Computed values

cubic Ir6Ti2B (space group No. 225)
functional: GGA-PBEsol
DOS near EF (about ±0.4 eV): 0.380 states/eV per atom

hexagonal GaBa(11-20) slab (space group No. 194), thickness t = 8.4 Å
functional: r²SCAN
WF: 2.83 eV

tetragonal InPd2Yb2 (space group No. 127), neutral Yb_In, 40-atom host supercell
functional: MVS
DOS near EF (about ±0.4 eV): 0.405 states/eV per atom

tetragonal InPt2La2 (space group No. 127)
functional: vdW-DF-cx
DOS near EF (about ±0.4 eV): 0.635 states/eV per atom

monoclinic Ni6CoHf2(001) slab (space group No. 12), thickness t = 11.9 Å
functional: HISS
calculated band gap: 0.00 eV

tetragonal RhIr4Nb5(101) slab (space group No. 123), thickness t = 8.4 Å
functional: GGA-PBEsol
WF: 4.32 eV

rhombohedral SnCd2Pb2Se5(11-20) slab (space group No. 166), thickness t = 8.4 Å
functional: TASK
calculated min. direct gap: 1.715 eV

wurtzite InN (space group No. 186), Mn_In, site fraction 1/18
functional: r²SCAN+rVV10
calculated widest band gap in the vicinity of the Fermi level: 0.315 eV
calculated HOMO-LUMO energy gap ΔEHL: 0.000 eV
experiment: undoped InN (P63mc): band gap 0.7 eV (photoluminescence)

cubic TaFeSr2O6 (space group No. 225), F_O, site fraction 1/24
functional: r²SCAN
remark: not the ground state
cell parameter a: 7.975 Å
volumetric strain based on volume per atom: 0.789 %

Pt2Pd3Cu (space group P4/mmm), (110) surface, 5.8 Å film
functional: r²SCAN+SOC
DOS near EF (about ±0.2 eV): 1.260 states/eV per atom

TaPt3 (space group Pmmn)
functional: GGA-PBEsol
cell volume per atom: 15.4 A^3/atom
experiment: volume 15.39 Å³/atom (diffraction)

cubic PbZn3Se4 (space group No. 221)
functional: r²SCAN
mass per unit volume: 6.906 g/cm³
average nearest-neighbor distance ⟨dNN⟩: 2.786 Å
cell parameter a: 5.571 Å
average nearest-neighbor distance around Pb (CN = 6): 2.786 Å
average nearest-neighbor distance around Zn (CN = 6): 2.786 Å